DFT results

According to r2SCAN, the Al$_\text{Mg}$ defect in chalcopyrite MgSnAs$_{2}$ (1/8 substitution) has a unit cell dimension a of 6.117 Å, a unit cell dimension c of 11.80 Å, an average distance from the dopant site to its 4 nearest neighbors of 2.489 Å and an atomic volume change ΔΩ/Ω$_{0}$ of -0.231 %.
At the PBE level, perovskite CsCaCl$_{3}$ shows a unit cell dimension a of 5.465 Å, a crystal density of 2.841 g/cm³, an average distance from each atom to its closest neighbor of 2.959 Å and an average distance between Cl and its 2 nearest neighbours of 2.733 Å. In experiments on it, a = 5.399 Å (cubic perovskite, 260 K, neutron powder diffraction) and the density is 2.9 g/cm³.
According to PBEsol, the Zn$_\text{Ga}$ defect (site 2 of 2) in ScInGa$_{2}$O$_{6}$ (R3) (doped with 25% zinc) has a unit cell dimension a of 5.220 Å, a unit cell dimension c of 13.99 Å, an average distance from the dopant site to its 6 nearest neighbors of 2.095 Å and an atomic volume change ΔΩ/Ω$_{0}$ of 1.127 %.
According to PBE, LiScBi2O7 (C2) has a unit cell dimension a of 7.298 Å, a b of 7.895 Å, a unit cell dimension c of 5.436 Å and a lattice parameter β (conventional cell) of 101.3 deg.
According to PBE+D3(BJ), HfZrS$_{4}$ (P$\bar{3}$m1) has a unit cell dimension a of 3.615 Å and a unit cell dimension c of 22.95 Å.
At the PBEsol level, rutile MoO$_{2}$ shows a unit cell dimension a of 4.616 Å, a unit cell dimension c of 3.159 Å, a crystal density of 6.313 g/cm³, an average distance from each atom to its closest neighbor of 1.990 Å and a shortest interatomic distance of 1.990 Å. When MoO2 (P42/mnm) is measured, a = 4.847, c = 2.814 Å (diffraction). When MoO2 (monoclinic, P21/c) is measured, the density is 6.34 g/cm³.
At the PBEsol level, Y$_{2}$CoAgSb$_{2}$ (R3m) shows a unit cell dimension a of 4.551 Å and a unit cell dimension c of 22.32 Å.
According to PBE, the Fe$_\text{Cr}$ defect in TiCrO$_{4}$ (Cmmm) (1/4 substitution) has a unit cell dimension a of 6.422 Å, a b of 6.465 Å, a unit cell dimension c of 2.934 Å, an average distance from the dopant site to its 6 nearest neighbors of 1.911 Å and an atomic volume change ΔΩ/Ω$_{0}$ of -0.690 %.
At the PBE level, the Na$_\text{Hf}$ defect (site 2 of 2) in Hf$_{2}$TiNbN$_{4}$ (Pmn2$_{1}$) (doped with 25% sodium) shows a unit cell dimension a of 3.069 Å, a b of 10.72 Å, a unit cell dimension c of 5.329 Å, an average distance from the dopant site to its 6 nearest neighbors of 2.318 Å and an atomic volume change ΔΩ/Ω$_{0}$ of -0.002 %.
According to PBEsol, Li$_{2}$TaSbO$_{6}$ (R3) has a unit cell dimension a of 5.141 Å and a unit cell dimension c of 13.69 Å.
According to PBEsol, ScInN2 (R-3m) (under +1.2% of biaxial strain in the (0001) plane ({111} on the underlying cubic axes)) has a unit cell dimension a of 3.291 Å and a unit cell dimension c of 15.46 Å.
According to r2SCAN, the As$_\text{Si}$ defect (site 2 of 2) in NiSi$_{3}$P$_{4}$ (I$\bar{4}$2m) (1/12 substitution) has a unit cell dimension a of 5.185 Å, a unit cell dimension c of 10.35 Å, an average distance from the dopant site to its 4 nearest neighbors of 2.360 Å and an atomic volume change ΔΩ/Ω$_{0}$ of 0.789 %.
According to PBE, Sb substituting for Si (site 5 of 5) in Si7C (Amm2) (1 in 28) has a unit cell dimension a of 3.761 Å, a b of 7.371 Å, a unit cell dimension c of 10.44 Å, an average distance from the dopant site to its 4 nearest neighbors of 2.616 Å and an atomic volume change ΔΩ/Ω$_{0}$ of 2.394 %.
According to PBE, the C$_\text{N}$ defect (site 3 of 4) in Zn$_{2}$SnGeN$_{4}$ (Pc) (doped with 6.25% carbon) has a unit cell dimension a of 5.423 Å, a b of 6.688 Å, a unit cell dimension c of 5.689 Å, an average distance from the dopant site to its 4 nearest neighbors of 2.071 Å and an atomic volume change ΔΩ/Ω$_{0}$ of 0.519 %.
At the PBE level, the C$_\text{N}$ defect (site 3 of 3) in Hf$_{3}$Ti$_{2}$N$_{5}$ (Immm) (doped with 20% carbon) shows a unit cell dimension a of 3.160 Å, a b of 4.472 Å, a unit cell dimension c of 15.75 Å, an average distance from the dopant site to its 6 nearest neighbors of 2.196 Å and an atomic volume change ΔΩ/Ω$_{0}$ of 1.321 %.
According to PBE, TiTaCo$_{6}$ (P4/mmm) has a unit cell dimension a of 3.627 Å, a unit cell dimension c of 7.226 Å, a crystal density of 10.18 g/cm³, an average distance from each atom to its closest neighbor of 2.544 Å and an average distance between Ta and its 12 nearest neighbours of 2.577 Å.
According to PBE+D3(BJ), the Br$_\text{S}$ defect in TiMoS$_{2}$Se$_{2}$ (P$\bar{6}$m2) (1/8 substitution) has a unit cell dimension a of 3.299 Å, a unit cell dimension c of 12.31 Å, an average distance from the dopant site to its 3 nearest neighbors of 2.643 Å and an atomic volume change ΔΩ/Ω$_{0}$ of 2.460 %.
According to LDA, FeCoNi (Imm2) has a unit cell dimension a of 2.395 Å, a b of 3.481 Å, a unit cell dimension c of 7.310 Å, a crystal density of 9.452 g/cm³, an average distance from each atom to its closest neighbor of 2.395 Å and a shortest interatomic distance of 2.395 Å.
At the r2SCAN level, beta-MoB$_{2}$ shows a unit cell dimension a of 3.016 Å and a unit cell dimension c of 20.89 Å. When it is measured, a = 3.015, c = 20.971 Å.
According to PBEsol, a 2D slab of In$_{3}$GaS$_{4}$ has a unit cell dimension a of 3.763 Å, a b of 6.535 Å, an average distance from each atom to its closest neighbor of 2.447 Å, a thickness d from the bottommost to the topmost atom of 5.147 Å and an average distance between S and its 3 nearest neighbours of 2.474 Å.
According to r2SCAN+D3(BJ), TiMoTe$_{4}$ (Pmn2$_{1}$) has a unit cell dimension a of 3.494 Å, a b of 6.627 Å, a unit cell dimension c of 13.24 Å, a crystal density of 7.087 g/cm³, an average distance from each atom to its closest neighbor of 2.731 Å and an average layer-to-layer distance of 6.620 Å.
According to LDA, the I$_\text{Se}$ defect in rock-salt PbSe (Fm$\bar{3}$m) (doped with 12.5% iodine) has a unit cell dimension a of 6.107 Å, an average distance from the dopant site to its 6 nearest neighbors of 3.186 Å and an atomic volume change ΔΩ/Ω$_{0}$ of 3.822 %.
According to PBE+D3(BJ), Bi substituting for Te in HfTe2 (P-3m1) (1 in 18) has a unit cell dimension a of 3.872 Å, a unit cell dimension c of 6.574 Å, an average distance from the dopant site to its 3 nearest neighbors of 2.982 Å and an atomic volume change ΔΩ/Ω$_{0}$ of -0.495 %.
According to r2SCAN, Ti$_{5}$C$_{2}$N$_{3}$ (C2/m) has a unit cell dimension a of 10.00 Å, a b of 3.015 Å and a unit cell dimension c of 7.401 Å.